Computed values

trigonal Be<sub>3</sub>Cd<sub>3</sub>Se<sub>2</sub>Te<sub>4</sub> (P3m1)
functional: r2SCAN
CBM effective mass: 0.18 m_e

Sn3Pb5O12 (P1), -0.5% biaxial strain in the (001) plane
functional: r2SCAN
energy relative to the unstrained structure: 0.440 meV per atom
average in-plane stress (tensile positive): -0.856 GPa

tetragonal NaLiTe (P4/nmm)
functional: optB88-vdW
orientationally averaged effective hole mass (harmonic average): 0.488 m_e

K2Ga2S2TeSe (Pm)
functional: HSE06
calculated smallest direct gap: 1.984 eV

C15 TaV<sub>2</sub> (Fd-3m)
functional: PBEsol
bulk modulus B<sub>0</sub>: 213 GPa
observed: bulk modulus = 194 GPa (resonant ultrasound spectroscopy)

tetragonal MgZn<sub>2</sub>SSe<sub>2</sub> (I-4m2), (100) biaxial strain, ε = +1%
functional: HSE06+BSE
refractive index at 589 nm including excitonic effects: 2.663

triclinic Mn<sub>3</sub>HgTe<sub>4</sub> (P1), +3% axial strain along [010] at fixed cross-section
functional: PBEsol+DMFT
largest lasting magnetic moment of any d shell in the paramagnetic regime: 4.824 Bohr magnetons
largest instantaneous d-shell magnetic moment: 4.842 Bohr magnetons

SbAsS3 (Pmn21)
functional: PET-OMAD-S+D3(BJ) (machine-learned potential)
average volume per atom: 20.6 Å3/atom